Simulation summary

Task: estimate the r2SCAN result for orthorhombic cadmium beryllium sulfide CdBeS2 in Pna21.
Answer: theoretical VBM–CBM gap 3.0 eV

Q: What does r2SCAN give for tetragonal Ni4Cu2GeSi in P4/mmm?
A: The theoretical VBM–CBM gap is 0.0 eV.

Q: What does HSE06 give for α-ZnP2 in P43212?
A: The theoretical VBM–CBM gap is 2.2 eV.
Measurements on ZnP2 (P43212) find a band gap of 2.22 eV (roughly, an indirect gap, at 4.2 K, by optical absorption, on a single crystal).

Task: estimate the HSE06+D3 result for rhombohedral ZnAlSbTe in R3m.
Answer: theoretical VBM–CBM gap 2.0 eV

Q: What does HSE06 give for PtBrCl in R-3m?
A: The theoretical VBM–CBM gap is 2.8 eV.

Q: What does HSE06 give for BaSr3Zr4O12 in I4mm?
A: The theoretical VBM–CBM gap is 4.8 eV.

Task: estimate the r2SCANh result for monoclinic barium copper indium oxide Ba16Cu15InO24 in Cm (spin-restricted).
Answer: theoretical VBM–CBM gap 2.5 eV

Q: What does HSE06 give for manganese(II) titanate-I?
A: The theoretical VBM–CBM gap is 3.4 eV.

Task: estimate the HSE06 result for tetragonal Zn4Se3S in I-42m.
Answer: theoretical VBM–CBM gap 2.7 eV

Q: What does DD-RSH-CAM give for monoclinic Ca4Al2Si2O11 in C2?
A: The theoretical VBM–CBM gap is 8.4 eV.

Q: What does r2SCAN give for hexagonal cesium dithionate (Cs2S2O6) in P63mc?
A: The theoretical VBM–CBM gap is 6.1 eV.

Q: What does r2SCANh give for rhombohedral In8Al24SbP31 in R3m?
A: The theoretical VBM–CBM gap is 2.3 eV.